DFT results

1. manganese(II) selenide (MnSe) (space group R$\bar{3}$m, #166), +1% biaxial strain in the (0001) plane: vdW-DF magnetization M 0.0 Bohr magnetons per atom
2. SrMgFeH$_6$ (space group F$\bar{4}$3m, #216): SevenNet-0 (machine-learned potential) enthalpy of formation -0.4 eV/atom
3. BiRuO$_3$ (space group R3c, #161), +2.4% uniaxial strain along [0001]: PBEsol volume per atom 12 Å³ per atom
4. V$_2$GeO$_4$F$_2$ (space group Pnma, #62), -1% biaxial strain in the (100) plane: r2SCAN lattice parameter a 9.469 Å, b-axis length 8.775 Å, lattice constant c 4.875 Å, D$_{calc}$ 4.535 g cm⁻³, average nearest-neighbor distance 1.842 Å, shortest center-to-vertex distance in the V coordination polyhedron 1.947 Å [experiment: V2GeO4F2 (Pnma): a = 9.336, b = 8.898, c = 4.912 Å (diffraction, on the paper's own axes)]
5. ordered In$_{0.75}$Ga$_{0.25}$S (space group I$\bar{4}$2m, #121): PBEsol volume per atom 23 Å³ per atom
6. Ru$_2$Co$_2$PdNi$_3$ (space group Pmm2, #25): PET-OMat-S (machine-learned potential) VRH shear modulus G 86.96 GPa, Hill Young's modulus E$_H$ 226.4 GPa, VRH Poisson's ratio 0.302, polycrystalline longitudinal sound velocity 5.481 km s⁻¹, polycrystalline shear wave velocity 2.922 km s⁻¹, Debye temperature (elastic) 421.3 K
7. rocksalt strontium monoselenide: WC hole effective mass (harmonic mean over directions) 0.396 m_0
8. dirubidium molybdate (Rb$_2$MoO$_4$) (space group C2/m, #12): PBEsol lattice parameter a 12.74 Å, b-axis length 6.205 Å, lattice constant c 7.804 Å, D$_{calc}$ 3.954 g cm⁻³, average nearest-neighbor distance 2.071 Å, interaxial angle β in the conventional cell 115.7 ° [experiment: density 3.85 g/cm³]